Compound  Symmetry  Case  experiment  Method  Result
matlockite-type BaFBr  P4/nmm  -  band gap = 8.3 eV (excitation spectrum threshold)  WC  calculated band-gap energy 4.68 eV
Mn3TeO6  R-3  -  -  PBEsol  maximum atom-resolved spin moment 4.430 Bohr magnetons
La2Ge  P63/mmc  -  -  PET-OMat-S (machine-learned potential)  formation energy from the elements -0.58 eV atom⁻¹
NbTi2Si6  C222  +0.75% strain applied along the [010] axis  -  PBE  longest center-to-vertex distance in the Si coordination polyhedron 3.305 Å; average transverse strain -0.089 %
Nb2TiRe  P2/m  biaxially strained by +2.4% in the (001) plane  -  PET-OMAD-S (machine-learned potential)  cell volume per atom 16.6 A^3/atom
ZrSnSSe3  P3m1  biaxially strained by +2.4% in the (0001) plane  -  r2SCAN+D3(BJ)  cell volume per atom 26.1 A^3/atom
MnCoAl2  P4/mmm  biaxially strained by +1.2% in the (110) plane  -  optB88-vdW  magnetic moment per atom 0.36 μB/atom
2H-SiC  -  -  band gap = 3.2 eV (2H)  GW (G₀W₀@PBE)  calculated band-gap energy 3.17 eV
Sc4AlN5  R-3m  -  -  PET-MAD-S 1.6 (machine-learned potential)  cell volume per atom 10.6 A^3/atom
Y2Sc2InN5  I4mm  biaxially strained by +1% in the (001) plane  -  PBEsol  cell volume per atom 13.0 A^3/atom
Hf2Si3C5  R3m  biaxially strained by +3% in the (0001) plane  -  PBE  a-axis length 3.378 Å; cell parameter along the c axis 40.24 Å; density ρ 6.281 g/cm^3; mean nearest-neighbour distance 1.961 Å; minimum first-shell distance around C 1.851 Å; longest center-to-vertex distance in the C coordination polyhedron 2.120 Å
TaWMo2Se8  Cm  +0.75% strain applied along the [010] axis  -  LDA  strain-induced change in total energy 0.615 meV/atom; uniaxial stress (tension positive) 1.297 GPa
Cd3In2GeO8  Cm  -3% strain applied along the [100] axis  -  PBE  m_h* (harmonic average over directions) 4.147 m_0
IrRhAl2  P4/mmm  biaxially strained by +1% in the (001) plane  -  r2SCAN  a-axis length 3.014 Å; cell parameter along the c axis 5.930 Å; density ρ 10.76 g/cm^3; mean nearest-neighbour distance 2.592 Å; minimum first-shell distance around Ir 2.606 Å; longest center-to-vertex distance in the Ir coordination polyhedron 2.606 Å
VZn3  Pm-3m  -  -  MACE-MPA-0 (machine-learned potential)  isotropic shear modulus μ (Hill approximation) 65.67 GPa; E_Hill 168.3 GPa; second-order elastic constant C11 179.2 GPa; second-order elastic constant C12 103.0 GPa; second-order elastic constant C44 94.52 GPa; Poisson's ratio (Voigt–Reuss–Hill average) 0.281
RbCoF4  Amm2  -  -  PBE+U  formation energy from the elements -2.54 eV atom⁻¹